- rock-salt AlAs [Fm-3m]: PET-OMAD-S (machine-learned potential) formation energy from the elements -0.23 eV per atom [experiment: AlAs (zincblende, F-43m): formation enthalpy = -116.3 kJ/mol (300 K)]
- CuSnO2 [P4mm], sheet, 1 layer: SevenNet-l3i5 (machine-learned potential) (remark: doubtful: it includes the strain energy of another functional's geometry) formation energy from the elements -0.83 eV per atom
- monoclinic Sn4Se5S3 [Cm]: PW91 (remark: doubtful: it includes the strain energy of another functional's geometry) formation energy from the elements -0.35 eV per atom
- orthorhombic In2AlAs3 [Imm2]: DFT-PBEsol formation energy from the elements -0.28 eV per atom
- Ti2ZrSnO8 [I-4]: DFT-PBEsol formation energy from the elements -2.84 eV per atom
- orthorhombic InGa2Al2As5 [Imm2]: DFT (LDA) formation energy from the elements -0.34 eV per atom
- fct CoPt: DFT-PBEsol (remark: doubtful: it includes the strain energy of another functional's geometry) formation energy from the elements -0.06 eV per atom
- B19 MoIr [Pmma]: DFT-PBEsol formation energy from the elements -0.35 eV per atom
- tetragonal Mn2ZnAl [P4/mmm]: DFT-PBE (remark: doubtful: it includes the strain energy of another functional's geometry) formation energy from the elements -0.12 eV per atom
- cubic Mg3Sb2 [Pn-3m]: DFT (r2SCAN) formation energy from the elements -0.39 eV per atom [experiment: Mg3Sb2 (P-3m1): formation enthalpy = -68.1 kcal/mol]
- orthorhombic In4PAs3 [Pmm2]: DFT-PBEsol formation energy from the elements -0.20 eV per atom
- NaSbTeSe [P2/m]: DFT (r2SCAN) formation energy from the elements -0.61 eV per atom
- ThCo2As2 [P4/nmm]: DFT (LDA) (remark: doubtful: it includes the strain energy of another functional's geometry) formation energy from the elements -0.90 eV per atom
- orthorhombic ScVGe4 [F222]: DFT-PBE formation energy from the elements -0.29 eV per atom
- orthorhombic Ti4Si3Ge [Pmmm]: DFT-PBEsol formation energy from the elements -0.59 eV per atom
- orthorhombic Co2RuNi2Si10 [Imm2]: r²SCAN+rVV10 (remark: doubtful: it includes the strain energy of another functional's geometry) formation energy from the elements -0.40 eV per atom
- rhombohedral TlInGeCl3I3 [R3m]: DFT (LDA) formation energy from the elements -0.81 eV per atom
- monoclinic Ge9Sn2Si [Cm]: DFT (r2SCAN) formation energy from the elements 0.06 eV per atom
- monoclinic ScTaO4 [C2/c]: DFT-PBE formation energy from the elements -3.12 eV per atom
- alpha-TiCl3, 2D sheet, 1 ML: MACE-MPA-0 (machine-learned potential) (remark: doubtful: it includes the strain energy of another functional's geometry) formation energy from the elements -1.71 eV per atom
- monoclinic WMo3Se2Te6 [Pm]: DFT (r2SCAN) (remark: doubtful: it includes the strain energy of another functional's geometry) formation energy from the elements -0.37 eV per atom
- tetragonal CoGa3 [P4_2/mnm]: PET-OMat-S (machine-learned potential) formation energy from the elements -0.26 eV per atom [experiment: formation enthalpy = -118 kJ/mol (give or take 0.023, by high-temperature direct synthesis calorimetry)]
- orthorhombic SrBiO2Cl [Cmcm]: SevenNet-l3i5 (machine-learned potential) formation energy from the elements -2.03 eV per atom
- monoclinic TaWS4 [C2/m], 2D sheet, 1 ML: PBE+D3(BJ) formation energy from the elements -0.96 eV per atom
- triclinic In3GaSe3S3 [P1]: DFT (LDA) formation energy from the elements -0.57 eV per atom
- Ta3Pb3Se4S2 [P321]: DFT-PBE formation energy from the elements -0.76 eV per atom
- In3Al3SbP3As2 [Cm]: DFT-PBEsol formation energy from the elements -0.28 eV per atom
- Sn2Ge5Si [P3m1]: MACE-MPA-0 (machine-learned potential) formation energy from the elements 0.07 eV per atom
- orthorhombic Zr2VW3Si3 [Amm2]: DFT (r2SCAN) formation energy from the elements -0.43 eV per atom
- orthorhombic Sb2SeSI2 [Pmc2_1]: TPSS (remark: doubtful: it includes the strain energy of another functional's geometry) formation energy from the elements -0.37 eV per atom
- Sc4InGa2AlN8 [Cm]: PET-MAD-S 1.6+D3(BJ) (machine-learned potential) formation energy from the elements -1.38 eV per atom
- triclinic YSc2AlN4 [P1]: DFT (LDA) formation energy from the elements -2.17 eV per atom